First-principles data

Compound, Space group, System, Method, Volume [Å³ per atom], measured
Li2SnTeO6, No. 34, -, GGA-PBE, 11.4, volume = 10.89 Å³/atom (diffraction)
RbBiO2, No. 15, -, r²SCAN+rVV10, 20.5, -
BiMnS2I, R3m, -, r²SCAN+rVV10, 26.2, -
CsInBr3, No. 164, -, r²SCAN+rVV10, 39.6, -
iron diantimonide (FeSb2), No. 58, no spin, r2SCAN meta-GGA, 19.8, FeSb2 (Pnnm): volume = 20.32 Å³/atom (diffraction)
HgCrSiF6, No. 83, -, r²SCAN+U, 17.4, -
MoSeS, R-3m, -, r²SCAN+D4, 19.4, -
Cs2RuRhH6, P-3m1, -, r2SCAN meta-GGA, 17.3, -
YPd2Cd, No. 225, -, GGA-PBE, 19.6, -
(SeS7)2(I2), P-1, -, r²SCAN+D4, 30.1, -
Cr3SnO6, No. 148, -, r²SCAN+U, 12.1, -
TiCu4, I4/m, -, GGA-PBE, 12.8, -
LaNi2Zn2, No. 139, -, DFT-LDA, 16.1, -
Pb2PtI6, P21/c, -, r²SCAN+rVV10, 36.0, -
SrCaRh4Ge4, P4/mmm, no spin, r2SCAN meta-GGA, 18.5, -
Ca3Ti2O7, No. 139, -, r2SCAN meta-GGA, 12.0, -